Calculated properties

Formula  Space group  Case  measured  Functional  Volume [Å3/atom]
lutetium zirconium palladium antimonide (LuZrPd₂Sb₂)  P3̄m1  -  -  HSE06  20.6
magnesium aluminum tin arsenide (MgAl₂SnAs₄)  I4̄2m  -  -  PBEsol  25.0
BaCu3O4  Cmmm  +3% uniaxial strain along [001]  unstrained BaCu3O4 (Cmmm): volume 14.97 Å³/atom (diffraction)  CHGNet 0.3.0 (machine-learned potential)  15.6
barium calcium molybdenum oxide (BaCaMo₂O₈)  I4̄  -  -  r2SCAN  14.9
cubic ZrMnF₆  -  ε_biax = +1% in the (001) plane  -  PET-OMat-S (machine-learned potential)  18.3
CoPdCu2N  P4/mmm  -  -  PET-OMat-S (machine-learned potential)  11.4
LaZnGaAl₂ intermetallic  Imm2  -  -  MACE-MPA-0 (machine-learned potential)  20.4
Al₂K₂P₂S  C2/m  -  -  r2SCAN  24.4
calcium magnesium thallium chloride (CaMgTl₂Cl₆)  R3̄  -  -  r2SCAN  27.0
Pd3AuSn2  P-3m1  -  -  PBEsol  17.0
SnO  P213  -  SnO (P4/nmm): volume 18.13 Å³/atom (296 K, diffraction)  HSE06  18.2
tantalum nickel boride (TaNi₂B₂)  I4/mmm  -  -  r²SCAN+rVV10  9.5
Ca3Ga6BiSb2  C2/m  -  -  PET-OMat-S (machine-learned potential)  24.1
Na2Ca2AsP  P-4m2  -  -  LDA  25.4
Tl₄SbPBi₂  I4̄  -  -  PBEsol  35.7
Ti₂Ni intermetallic  I4/mcm  -  Ti2Ni (Fd-3m): volume 14.94 Å³/atom (diffraction)  LDA  13.8
YLa₂F₃Br₆  C2/m  -  -  HSE06+D3(BJ)  29.1
zirconium vanadium silicide (ZrVSi)  P4/nmm  -  volume 16.41 Å³/atom (diffraction)  r2SCAN  16.3
titanium tungsten niobium carbide (TiWNbC₃)  P3m1  -  -  WC  10.5
calcium indium selenide (Ca₂In₂Se₅)  P3̄m1  -  -  PET-MAD-S 1.6+D3(BJ) (machine-learned potential)  28.3
WV2Ru5  Fmm2  -  -  BEEF-vdW  14.2
cesium lanthanum telluride (CsLaTe₂)  R3m  -  -  r2SCAN  44.1
InCaSeS  R3m  -  -  r2SCAN  24.7
ZnPb₄Se₂Te₃  R3m  -  -  MACE-MPA-0 (machine-learned potential)  32.0
W₃Al intermetallic  Pm3̄n  -  -  EAM (force field)  16.8
scheelite NbYO₄  -  -  NbYO4 (C2/c): volume 12.22 Å³/atom (diffraction)  MACE-MPA-0+D3(BJ) (machine-learned potential)  12.7
TaHfV2N4  Pmm2  -  -  HSE06  9.9
WTe2  R3m  +1.5% biaxial strain in the (0001) plane  -  rev-vdW-DF2  26.3
Ti₃Zr₃Ge₂Sb  P6̄2m  -  -  r2SCAN  19.0
SrPbCl4  R-3m  2 + 2 superlattice  -  LDA  26.7
LaTi2AlC  P4/mmm  -  -  PBEsol  18.4
barium calcium silver silicide (BaCaAg₄Si₄)  Cmmm  -  -  MACE-MPA-0 (machine-learned potential)  21.1